Computed values

When NiCuIr (space group Imma, No. 74) (pressure: 4.5 GPa) is calculated with HSE, the calculated band gap is 0.00 eV.

When CuAl3P2Te2 (space group P-4m2) is calculated with r²SCAN, the second-order elastic constant C33 is 102.0 GPa, the second-order elastic constant C44 is 45.09 GPa, the Poisson's ratio (Voigt–Reuss–Hill average) is 0.284, the speed of sound (longitudinal, polycrystalline) is 5.457 km s⁻¹, the transverse acoustic velocity vT in polycrystalline form is 2.995 km s⁻¹ and the θD from the mean sound velocity is 345.9 K.

When ZrNb3Si2 (space group Fmm2, No. 42) is calculated with SOGGA11, the E_form is -0.55 eV/atom.

We ran HSE on Hf9Pd11 (space group I4/m, No. 87) (remark: doubtful: it includes the strain energy of another functional's geometry) and found that its E_form is -0.81 eV/atom.

When Mg2Ge (magnesium germanide) (space group P-62m, No. 189) is calculated with r²SCAN, the V/N is 19.8 Å³ per atom.

When Al5PAs2Sb2 (space group I-4m2) is calculated with GGA-PBEsol, the me* is 0.17 m₀.

We ran GGA-PBEsol on Hg6S4SeTe (space group P3m1, No. 156) (-3% [11-20] uniaxial strain) and found that its V/N is 27.3 Å³ per atom.

When PI5 (phosphorus pentaiodide) (space group P4/nmm, No. 129) (pressure: 4 GPa) is calculated with BEEF-vdW (remark: doubtful), the mean density of states in a window of roughly ±0.4 eV centred on EF is 0.654 states/eV per atom.

We ran GGA-PBEsol on Fe4Sn5Si3 (space group C2, No. 5) (remark: doubtful: the average over energy may be far from the value at the Fermi level itself, and can even change the other way) and found that its mean density of states in a window of roughly ±0.4 eV centred on EF is 0.471 states/eV per atom.

As measured, unstrained Ba2Nb5O9 (P4/mmm) has a volume of 13.29 Å³/atom (diffraction). When Ba2Nb5O9 (space group P4/mmm, No. 123) ((100)-plane biaxial strain: +0.75%) is calculated with r²SCAN, the V/N is 13.5 Å³ per atom.

We ran HSE on BiMoN3 (space group Ama2) (-2% uniaxial strain along [100]) and found that its calculated band gap is 1.35 eV.

We ran r2SCAN+rVV10 on CuFeBr2I2 (space group C2, No. 5) and found that its maximum spin magnetic moment on a single atom is 3.736 Bohr magnetons.

When Hf3IrPdIn3 (space group P-6, No. 174) ((11-20)-plane biaxial strain: +2%) is calculated with r²SCAN, the V/N is 20.3 Å³ per atom.

We ran revTPSS on YLuAl2O6 (space group P-3m1, No. 164) (-1% [1-100] uniaxial strain) and found that its hole effective mass mh* harmonically averaged over directions is 1.195 m₀, its strain energy is 1.476 meV atom⁻¹ and its applied uniaxial stress (σ > 0 for tension) is -1.833 GPa.

When MgCd2ZnSe4 (space group P-42m, No. 111) is calculated with DFT-LDA, the calculated Eg (direct) is 1.056 eV.

When Ba2CoLiN (space group P4/mmm, No. 123) (lattice parameters set to Ba2CoAgN values) is calculated with r²SCAN, the mean density of states in a window of roughly ±0.2 eV centred on EF is 0.514 states/eV per atom, the GH is 26.94 GPa, the E_VRH is 68.81 GPa, the second-order elastic constant C11 is 93.72 GPa, the second-order elastic constant C12 is 14.21 GPa and the second-order elastic constant C13 is 16.22 GPa.